DFT results

Calculations on Cu3Au-type VPt3 with PBEsol yield a Debye temperature ΘD from the average sound velocity of 357.5 K.
Calculations on HfC (P63mc) (under biaxial strain of -0.5% in the (0001) plane) with PBE yield a unit-cell parameter a of 3.646 Å, a c-axis length of 10.93 Å, a density ρ of 10.06 g/cm³, an avg. NN distance rNN of 2.159 Å, a shortest C–X distance (X in the first shell) of 2.140 Å and a maximum first-shell bond length around carbon of 2.203 Å. Measurements on unstrained HfC (fcc, Fm-3m) find a density of 12.67 g/cm³.
With PET-OMat-S (machine-learned potential), we obtain for C40 TaSi2 a compression modulus of 180 GPa. Measurements on it find a bulk modulus of 192.5 GPa (295 K, resonant ultrasound spectroscopy).
Calculations on FeNiB2 (P21/m) (+1.5% uniaxial strain along [100]) with MACE-MPA-0 (machine-learned potential) yield an atomic volume of 7.9 Å3/atom.